How well do first-principles methods describe petzite (Ag3AuTe2)?

### Density
| source | value | notes |
|---|---|---|
| r²SCAN | 8.98 g/cm³ | calculated |
| r²SCAN+rVV10 | 9.25 g/cm³ | calculated |
| r²SCAN0 | 8.9 g/cm³ | calculated |
| lab | 9.214 g/cm³ | petzite, X-ray |
| lab | 8.92 g/cm³ | petzite |
| lab | 9.1 g/cm³ | petzite |
| lab | 8.925 g/cm³ | petzite, natural mineral, specific gravity |

### Band gap
| source | value | notes |
|---|---|---|
| r²SCAN | 0.31 eV | calculated |
| M08-SO | 2.57 eV | calculated |
| HSE06 with spin-orbit coupling | 0.52 eV | calculated |
| r²SCAN+D3(BJ) | 0.30 eV | calculated |
| r²SCAN0 | 1.47 eV | calculated |
| r²SCAN+rVV10 | 0.23 eV | calculated |
| TASK | 0.57 eV | calculated |
| PBEsol | 0.00 eV | calculated |
| HSE06 | 0.52 eV | calculated |
| G0W0 with spin-orbit coupling | 0.37 eV | calculated |
| lab | 0.58 eV | cubic petzite, powder, 300 K, UV-Vis-NIR diffuse reflectance |

### Volume
| source | value | notes |
|---|---|---|
| r²SCAN+rVV10 | 23.21 Å³/atom | calculated |
| r²SCAN0 | 24.14 Å³/atom | calculated |
| r²SCAN | 23.86 Å³/atom | calculated |
| SevenNet-0 (machine-learned potential) | 24.48 Å³/atom | calculated |
| PBEsol | 22.34 Å³/atom | calculated |
| lab | 23.30 Å³/atom | diffraction |

### Bulk modulus
| source | value | notes |
|---|---|---|
| r²SCAN+rVV10 | 53 GPa | calculated |
| r²SCAN | 46 GPa | calculated |
| lab | 52 GPa | cubic petzite, powder, high-pressure XRD |

### Lattice constant a
| source | value | notes |
|---|---|---|
| r²SCAN | 10.46 Å | calculated |
| lab | 10.38 Å | petzite (cubic), 298 K, natural specimen, X-ray diffraction |
| lab | 10.39 Å | diffraction |